Calculated properties

When LaInGe (space group P3m1) is calculated with DFT (PBEsol), the GH is 35.11 GPa, the aggregate Young's modulus Y (VRH) is 87.84 GPa, the stiffness matrix element C11 is 125.9 GPa, the stiffness matrix element C12 is 40.26 GPa, the stiffness matrix element C13 is 44.88 GPa and the stiffness matrix element C33 is 57.41 GPa.
When PbSn2ZnSe2S2 (space group Cm) is calculated with hybrid DFT (HSE06), the hole effective mass (harmonic mean over directions) is 0.354 m₀, the highest zone-center phonon frequency of the computed cell is 265.1 cm⁻¹ and the alloy formation enthalpy from the Cm parent compounds PbSn2ZnS4 and PbSn2ZnSe4 is 6.084 meV atom⁻¹.
When Ag2CuAl4 (space group P4/mmm) is calculated with DFT (r2SCAN), the calculated density is 5.666 g/cc, the ⟨dNN⟩ is 2.630 Å, the unit cell dimension a is 4.268 Å, the c is 6.229 Å and the average of the 8 shortest interatomic distances from the Ag site is 2.642 Å.
When Pb4Br4I3Cl (space group Cm) is calculated with rSCAN (remark: doubtful: it includes the strain energy of another functional's geometry), the alloy formation enthalpy from the P21/m parent compounds PbBrI and PbBrCl is 11.82 meV atom⁻¹.
When CoNiCu10 (space group C2/m) is calculated with PBEsol+SOC (remark: doubtful: it includes the strain energy of another functional's geometry), the alloy formation enthalpy from the C2/m parent compounds NiCu5 and CoCu5 is -0.301 meV atom⁻¹.
We ran DFT (r2SCAN) on CuAgCoBr4 (space group I-4) ([110] axis strained by +3%, remaining dimensions unchanged) and found that its wavenumber of the lowest-lying optical phonon at the Brillouin zone centre (negative if imaginary) is 34.40 cm⁻¹.
We ran r2SCAN+SOC on HfZrTaNbGe2 (space group C2/c) and found that its DOS near EF (about ±0.4 eV) is 0.471 states/eV per atom.
When YSH (space group P-6m2) is calculated with DFT (r2SCAN), the theoretical band-gap energy is 2.2 eV.
When ZrAuZn2 (space group Fm-3m) (using the TiAuZn2 cell parameters) is calculated with hybrid DFT (HSE06), the theoretical band-gap energy is 0.0 eV.
We ran DFT (PBEsol) on LiGePSe (space group R3m) (remark: without LO-TO splitting) and found that its highest optical phonon frequency at Γ is 433 cm⁻¹.
We ran hybrid DFT (HSE06) on LiHTe (space group P2_1/m) and found that its average electron effective mass is 0.31 m₀.
When A15 V3Pt (space group Pm-3n) (under uniaxial strain of -1.5% in the [110] direction) is calculated with DFT (r2SCAN), the calculated density is 10.62 g/cc, the ⟨dNN⟩ is 2.450 Å, the shortest V–X distance (X in the first shell) is 2.377 Å, the longest V bond length in the first coordination shell is 2.947 Å and the strain averaged over the two transverse directions is 0.480 %.
When SrPdH2 (space group R-3m) is calculated with DFT (r2SCAN), the E_form is -0.5 eV/atom.
We ran DFT (LDA) on NaCl-type zinc selenide and found that its V/N is 18 Å3/atom. Experiment gives ZnSe (F-43m) a volume of 22.55 Å³/atom (diffraction).
When CdAlBiS (space group R3m) is calculated with MACE-MPA-0+D3(BJ) (machine-learned potential) (remark: without LO-TO splitting), the highest optical phonon frequency at Γ is 399 cm⁻¹.
We ran hybrid DFT (HSE06) on Ba2AlNbO6 (space group Fm-3m) (remark: doubtful: it includes the strain energy of another functional's geometry) and found that its E_form is -3.1 eV/atom.